Q: What does LDA give for Bi₂Mn₂O₃Se₂ (space group I4/mmm) (+3% uniaxial strain along [100], other dimensions held) (remark: not the ground state)?
A: The net magnetic moment μ is 0.97 Bohr magnetons per atom.

Q: What does PBE give for MnFePdNi5 (space group Amm2)?
A: The net magnetic moment μ is 1.22 Bohr magnetons per atom.

Q: What does r2SCAN give for YV₄Mn₃O₁₂ (space group C2/m)?
A: The net magnetic moment μ is 0.13 Bohr magnetons per atom.

Q: What does PBEsol give for CuMn₂BiSe₄ (space group Cm) (+2% uniaxial strain along [010], other dimensions held)?
A: The net magnetic moment μ is 0.00 Bohr magnetons per atom.

Task: estimate the HSE06 result for MgCr₂Te₄ (space group Fd3̄m) (at 5 GPa).
Answer: net magnetic moment μ 0.86 Bohr magnetons per atom

Task: estimate the r2SCAN result for K₂LiMn₃F₁₂ (space group C2/m).
Answer: net magnetic moment μ 0.22 Bohr magnetons per atom

In the lab, unstrained NiFe (alloy, Fm-3m) shows a saturation moment per atom of 1.64 μB (magnetic induction).
Q: What does PBE give for L10 NiFe (space group P4/mmm) (+0.5% biaxial strain in the (001) plane)?
A: The net magnetic moment μ is 1.64 Bohr magnetons per atom.

Task: estimate the LDA result for LaNdH₆ (space group R3̄m) (+1.5% biaxial strain in the (0001) plane, other dimensions held).
Answer: net magnetic moment μ 0.39 Bohr magnetons per atom